DFT results

| Formula | Symmetry | Theory | Remark | Result | lab value |
|---|---|---|---|---|---|
| Rb₃TaO₄ | Cmc2₁ | HSE | - | calculated lowest direct bandgap 4.97 eV | - |
| C₃H₃O₃N₃ | R32 | HSE | - | calculated lowest direct bandgap 6.54 eV | - |
| ordered In₁.₅Al₀.₅Se₂.₅S₀.₅ | P1 | r²SCAN+rVV10 | - | calculated lowest direct bandgap 1.45 eV | - |
| SrNb₂O₆ | Pbcn | HSE | - | calculated lowest direct bandgap 5.32 eV | SrNb2O6 (P21/c): band gap 4.18 eV (powder, UV-vis diffuse reflectance absorption edge) |
| Mg₃ZnTa₂O₉ | P3c1 | HSE | - | calculated lowest direct bandgap 5.45 eV | - |
| NaTl₂TaTe₄ | I-42m | HSE | - | calculated lowest direct bandgap 1.80 eV | - |
| Sb₂OS₂ | P4/nmm | HSE | - | calculated lowest direct bandgap 0.49 eV | - |
| Mg₂ZnTeO₆ | R3 | HSE | - | calculated lowest direct bandgap 4.44 eV; density 5.24 g/cm^3; energy above the lowest-energy combination of other phases 32 meV per atom | - |
| NaVN2 | I-42d | HSE | - | calculated lowest direct bandgap 2.55 eV | - |
| BaLaGaO₄ | I4mm | HSE | - | calculated lowest direct bandgap 4.60 eV | - |
| CsGeI₂Br | Pm | HSE | - | calculated lowest direct bandgap 1.04 eV; calculated band gap including spin-orbit coupling 0.94 eV | - |
| KDyTi₂O₆ | Pmc2₁ | HSE | 4f levels left out | calculated lowest direct bandgap 4.31 eV | - |
| CaPbTi₂O₆ | Pmc2₁ | HSE | - | calculated lowest direct bandgap 3.55 eV | - |
| double perovskite Sr₂AlSbO₆ | - | HSE | - | calculated lowest direct bandgap 4.13 eV | - |
| NaZnBN2 | I-4m2 | HSE | - | calculated lowest direct bandgap 3.69 eV; density 3.52 g/cm^3; energy above the lowest-energy combination of other phases 254 meV per atom | - |
| ScSBr | P4₂/mmc | HSE | - | calculated lowest direct bandgap 2.41 eV | - |
| TlCuSe | P4/nmm | HSE | - | calculated lowest direct bandgap 1.42 eV | - |
| Zn₂SbI | I-42d | r²SCAN+rVV10 | - | calculated lowest direct bandgap 1.71 eV | - |
| CsBa2LuS4 | Cmmm | HSE | - | calculated lowest direct bandgap 2.91 eV | - |
| BaPbAlTaO₆ | F-43m | HSE | - | calculated lowest direct bandgap 5.15 eV; calculated band gap including spin-orbit coupling 4.27 eV | - |
| PbSb₂Te₄ | P-3m1 | HSE | - | calculated lowest direct bandgap 1.06 eV | - |
| LiSc(CN₂)₂ | C2/m | HSE | - | calculated lowest direct bandgap 4.12 eV | - |
| ZnGa₂Te₄ | P-42m | HSE | - | calculated lowest direct bandgap 1.43 eV | ZnGa2Te4 (defect chalcopyrite, I-4): band gap 1.35 eV (298 K, structure assignment uncertain) |
| ordered CuI₀.₅Cl₀.₅ | P-3m1 | HSE | - | calculated lowest direct bandgap 2.37 eV | - |